Simulation summary

LaFeSc₂O₆ in I4̄2m by MACE-MPA-0 (machine-learned potential) (remark: not the ground state) -> volume per atom 12.4 Å³ per atom
Zr₂CSn MAX phase, -1.5% (0001) biaxial strain by RPBE -> calculated energy gap 0.00 eV
SbB₃O₆ in C2 by SevenNet-l3i5 (machine-learned potential) -> Voigt–Reuss–Hill shear modulus 30.21 GPa, Young's modulus (Voigt–Reuss–Hill average) 75.30 GPa, Poisson's ratio from the Hill-averaged bulk and shear moduli 0.246, isotropic aggregate VP 5.042 km/s, transverse wave speed cT in a polycrystalline solid 2.926 km/s, Debye temperature ΘD from the average sound velocity 424.9 K
InGaAl2O6 in Cm, -2% uniaxial strain along [100] by PBE -> lattice constant a 12.00 Å, unit-cell parameter b 3.057 Å, cell length c 6.141 Å, ρ 5.111 g/cm3, average nearest-neighbor distance 1.891 Å, minimum first-shell coordination distance d_min of Ga 1.883 Å
Pt₇NiGe₃Si₅ in Pm, (001) biaxial strain, ε∥ = +2.4%, ε⊥ = 0 by PBEsol -> calculated energy gap 0.00 eV
alpha-bismuth ferrite, +3% strain along [0001], no Poisson relaxation by PBEsol (remark: not the ground state; doubtful) -> ΔE vs. the undeformed cell 3.478 meV per atom, longitudinal stress in uniaxial tension (+) or compression (−) 3.752 GPa
Nb₂AsP in Imm2, sheared by +3.6% between the [100] and [010] axes by optB88-vdW (remark: doubtful) -> average DOS within approximately ±0.2 eV of the Fermi level 0.202 states/eV per atom
CoTaSe₂Te₂ in P6̄m2 by r2SCAN+rVV10 -> average DOS within approximately ±0.2 eV of the Fermi level 0.653 states/eV per atom
MgGeO₂ in P4/nmm by rev-vdW-DF2 (remark: doubtful) -> hole effective mass mh* harmonically averaged over directions 1.366 mₑ
Mn₂AgZn in P4/mmm by revTPSS (remark: not the ground state) -> average DOS within approximately ±0.2 eV of the Fermi level 0.853 states/eV per atom, Fermi velocity averaged over the Fermi surface 3.610 10⁵ m/s, spin polarization around the Fermi energy -63.04 %, maximum atom-resolved spin moment 3.517 μ_B
HfTiIr2Si4 in Pm, at 4.5 GPa by r2SCAN -> maximum first-shell Hf–neighbour separation r_max 2.981 Å, volumetric strain -2.448 %
Mg₂CdZnO₄ in P4/mmm by r2SCAN -> volume per atom 10.6 Å³ per atom
Pt₃Hg in Pm3̄m, +1.6% (111) biaxial strain by LDA -> average DOS within approximately ±0.2 eV of the Fermi level 0.921 states/eV per atom, Fermi velocity averaged over the Fermi surface 4.067 10⁵ m/s, ΔE vs. the undeformed cell 4.208 meV per atom, direction-averaged in-plane stress σip (positive for tension) 2.977 GPa
RbV₃NbO₉ in Pmn2₁ by PBE+U -> magnetization M 0.21 μB per atom
CoIrAl5 in Cm by r2SCAN -> average DOS within approximately ±0.2 eV of the Fermi level 0.400 states/eV per atom
RuCo2NiSi8 in R3m, -1.5% uniaxial strain along [11-20] by r2SCAN -> calculated energy gap 0.00 eV
WAsBi in Pmn2₁ by PET-OMAD-S (machine-learned potential) (remark: without LO-TO splitting) -> ω_max(Γ) 269 cm^-1
KScHf2Se6 in Amm2 by PBE -> volume per atom 28.7 Å³ per atom
SiGe in P3m1 by HSE06 -> calculated energy gap 0.83 eV; vs experimental value: Si0.5Ge0.5 (alloy, amorphous): optical gap = 1.45 eV (film, hydrogenated a-Si,Ge:H, about 50 at.% Ge, glow discharge, Tauc plot)
Sb₄SeTe₅ in Cm by r2SCAN+rVV10 -> calculated energy gap 0.41 eV
Sb₄Se₃Te₃ in Pmn2₁, +1% (010) biaxial strain by HSE06@PBE -> calculated Eg^dir 0.759 eV
Pb₂TiSnO₆ in Pmm2 by TPSS -> calculated energy gap 2.00 eV
trigonal Se in P3221, -4.5% uniaxial strain along [1-100], other dimensions held by PET-OMAD-S+D3(BJ) (machine-learned potential) -> ΔE vs. the undeformed cell 9.983 meV per atom, longitudinal stress in uniaxial tension (+) or compression (−) -3.388 GPa
AlSb (aluminum antimonide) in F4̄3m by MACE-MPA-0 (machine-learned potential) -> Voigt–Reuss–Hill shear modulus 25.01 GPa, Young's modulus (Voigt–Reuss–Hill average) 64.94 GPa, elastic tensor component C11 76.29 GPa, elastic tensor component C12 42.37 GPa, elastic tensor component C44 32.45 GPa, Poisson's ratio from the Hill-averaged bulk and shear moduli 0.298; vs experimental value: shear modulus = 32.5 GPa (isotropic average), Young's modulus = 83 GPa (polycrystal, 298 K), C11 = 88.34 GPa (zinc blende, 296 K, ultrasound), C12 = 43.4 GPa (cubic), C44 = 41.6 GPa (cubic ZnS structure), Poisson's ratio = 0.33 (zincblende)
ReWMo₂O₁₂ in I4mm, +2.4% strain along [001], no Poisson relaxation by PBEsol -> average nearest-neighbor distance 1.817 Å, minimum first-shell coordination distance d_min of O 1.730 Å, maximum first-shell O–neighbour separation r_max 1.916 Å
CdPtH₆ in R3̄m by PET-MAD-S 1.6+D3(BJ) (machine-learned potential) -> bulk elastic modulus 22 GPa
B3 magnesium telluride by CHGNet 0.3.0 (machine-learned potential) -> bulk elastic modulus 57 GPa
Cs₂SrV₄O₁₂ in P4/mmm by r2SCAN -> volume per atom 18.6 Å³ per atom; vs experimental value: volume = 18.40 Å³/atom (diffraction)
MoReS₄ in P6̄m2 by PBE (remark: doubtful: it includes the strain energy of another functional's geometry) -> enthalpy of formation -0.56 eV/atom
SiGe₅Sb₈ in Pm by LAK (remark: doubtful: it includes the strain energy of another functional's geometry) -> enthalpy of formation 0.35 eV/atom
Co₂PdNiGe₄ in Pm, -0.75% (001) biaxial strain by PBEsol -> volume per atom 13.5 Å³ per atom
Fe₃Cu₄In in Pmmm by LDA -> magnetization M 0.86 μB per atom